Calculated properties

As measured, unstrained Mo (Im-3m) has a volume of 15.57 Å³/atom (diffraction). When Mo (Im-3m) (+1.5% biaxial strain in the (001) plane) is calculated with EAM (force field), the volume is 16 Å³/atom.